Simulation summary

Cs5Te3 (I4/m, #87) by r²SCAN → splitting between the top two valence bands at the VBM 0.03 eV, minimum energy spacing between the highest and second-highest valence bands near the band edge 0.00 eV, absolute VBM offset between spin channels 0.00 eV
Zr2TaC2 (C2/m, #12) by r²SCAN → bulk resistivity at room temperature 24.8 uOhm cm
ZnBeSe2 (I-42d, #122) by strained cells' stresses (r2SCAN) → longitudinal elastic stiffness given to AMSET 127 GPa
TaIr5 (Cmmm, #65) by r2SCAN+rVV10 → compression modulus 362 GPa
Ag2MgGeS4 (P-42m, #111) by r²SCAN → shear modulus of elasticity 18 GPa, Young modulus 48 GPa
Sr2CaSn2N2 (P21/m, #11) by linear response in PBEsol → electron-phonon interaction constant λ 0.24
InAl2As3 (P3m1, #156) by r2SCANh → ε∞ 8.78, lowest zone-center optical phonon frequency 53 cm^-1, top of the phonon spectrum at Γ with the LO–TO correction applied 392 cm^-1
Pr3Pd7As4 (C2/m, #12) by r²SCAN → average interband ε2 from 800 to 2500 nm 25.7, volume-normalized absorption cross-section of a small spherical particle in water, averaged over λ = 700–1350 nm 6.6 μm² per μm³, volume-normalized absorption cross-section of a small spherical particle in water, averaged over λ = 400–700 nm 13.9 μm² per μm³
KSnSb (P63mc, #186) by HSE → theoretical E_gap 0.78 eV; vs lab value: band gap 0.54 eV (powder, diffuse reflectance)
tetragonal TlInTe2 (I4/mcm) by phonons at Γ and the response to a field (r2SCAN+rVV10) → static relative permittivity supplied to AMSET 30.1, effective polar-optical-phonon (POP) energy 9 meV
NiP (Pbca, #61) by r2SCAN+rVV10 → compression modulus 169 GPa
HfZr5N4 (C2/m, #12) by Eliashberg theory (on r2SCAN's linear response, with PBEsol's spin-orbit correction) → Sommerfeld constant from r2SCAN with any spin-orbit coupling correction included 16.91 mJ/(mol K²), superconducting transition temperature from anisotropic Eliashberg theory in r2SCAN, including any correction for spin-orbit coupling 3.5 K, electron-phonon interaction constant λ 0.59, isotropic Migdal–Eliashberg critical temperature 3.3 K, spread of the SC gap Δ(k) over the FS (r2SCAN, incl. any SOC correction) 44 %, clean-limit London penetration depth (r2SCAN, with any spin-orbit correction) 74 nm
BaZnOS (Cmcm, #63) by r²SCAN → high-frequency dielectric constant ε∞ (r2SCAN) 4.75
HfTiAl (P63/mmc, #194) by GGA-PBEsol → V/N 17.8 Å^3/atom
Ag2O3 (Fdd2) by r2SCANh → V/N 12.4 Å^3/atom; vs lab value: volume 12.36 Å³/atom (diffraction)
calcite-type ScBO3 (R-3c, #167), temperature: 300, mass of: Sc, mass: 69.7 by Boltzmann equation in the hybrid HSE06, with Sc's mass set to 69.7 → average κL at 300 K (HSE06 BTE, one element's mass modified) 14.41 W/mK, κL along the highest-κL direction with one element's mass modified (BTE, HSE06, 300 K) 14.86 W/mK, lowest directional κL at 300 K from the HSE06 phonon Boltzmann transport equation with one element's mass modified 13.52 W/mK, lattice thermal conductivity anisotropy ratio κ_max/κ_min at 300 K (BTE, HSE06, one element's mass changed) 1.10, isotopically pure κ_lat at 300 K (orientational average, phonon BTE, HSE06, mass substitution on one element) 14.70 W/mK, HSE06-BTE average phonon linewidth normalized by frequency at 300 K with mass substitution on one element 1.40 %
ordered MgTe0.25Se0.75 (R3m, #160) by Boltzmann equation in r2SCAN+rVV10 → wave-like tunneling fraction of the lattice thermal conductivity at 300 K from the Boltzmann transport equation with r2SCAN 1.05 %, highest-to-lowest directional ratio of lattice thermal conductivity κl at 300 K obtained by solving the BTE with r2SCAN force constants 1.58, lowest directional κL at 300 K (r2SCAN, phonon BTE) 8.29 W/mK, mean relative phonon linewidth at 300 K (BTE, r2SCAN) 0.76 %, average lattice thermal conductivity at 300 K (r2SCAN+rVV10) 11.5 W/mK
Ba3FeTa2O9 (P-3m1, #164) by r2SCAN+U (remark: without scattering by spins) → a-axis lattice thermal conductivity κ_lat at 300 K (r2SCAN+U, phonon BTE) 5.35 W/mK, r2SCAN+U phonon thermal conductivity in the b direction at 300 K from the Boltzmann transport equation 4.92 W/mK, orientation-averaged κph at 300 K with all elements monoisotopic (Boltzmann transport, r2SCAN with a Hubbard U correction) 4.77 W/mK
MnFeB2 (Amm2, #38) by GGA-PBEsol → mean spin polarisation of the phonon-limited current 24 %, maximum current spin polarization in any direction (electron–phonon scattering only) 37 %, magnitude of the average transport spin polarization (electron–phonon scattering only) 24 %, ρel-ph (T = 300 K, lowest-resistivity direction) 15.16 uOhm cm
Na9ScMo6O24 (R-3), (02-21) surface by r²SCAN → surface energy γ 0.44 J/m²
Sb2Se3 (Pnma, #62) by strained cells' levels (r2SCAN, without spin-orbit coupling) → hole deformation potential 2.9 eV
In4Se3 (Pnnm, #58) by r²SCAN → V/N 28.6 Å^3/atom
trirutile Li2GeF6 by r2SCAN0 → E_f -3.05 eV per atom
LaPtGa3 (I4mm, #107) by the Boltzmann equation for a metal (on r2SCAN's electron-phonon coupling, with PBEsol's spin-orbit correction) → electron mean free path at 300 K 6.2 nm, phonon contribution to the electrical resistivity at 300 K 28.37 uOhm cm, ρ(300 K) for 8 nm × 8 nm wire (r2SCAN, SOC-corrected where applicable) 43.0 uOhm cm, τ_Drude (300 K, r2SCAN, SOC-corrected where applicable) 8.4 fs, r2SCAN electrical resistivity anisotropy ratio (max/min, including any SOC correction) 1.38, lowest principal value of ρe-ph at 300 K from r2SCAN with any correction for spin-orbit interaction 25.75 uOhm cm
SrCa3Cu (P21/m, #11) by isotropic Eliashberg theory in PBEsol → isotropic Migdal–Eliashberg critical temperature 0.0 K
Rb2NaMoCl6 (Fm-3m, #225) by HSE → net magnetization 0.00 μ_B/atom
(21-30)-oriented ThMnCo4 surface (P-6m2, #187) by r²SCAN → surface energy γ 1.94 J/m²
MoCr5 (Cmmm, #65) by r²SCAN → E_f 0.08 eV per atom
Ho3N2Se (P63/mmc, #194) by GGA-PBEsol → electron-phonon-coupling-weighted log-average phonon energy 24.9 meV, electron–phonon coupling constant times mean square phonon energy 255 meV²
(111)-oriented double perovskite La2ZnRhO6 surface by r²SCAN → surface energy γ 1.26 J/m²
Ga2AlTe3 (C2/m) by r2SCAN+rVV10 → theoretical E_gap 1.26 eV
(10-14)-oriented calcite-type InBO3 surface (R-3c, #167) by r2SCAN+rVV10 → ionization potential 7.14 eV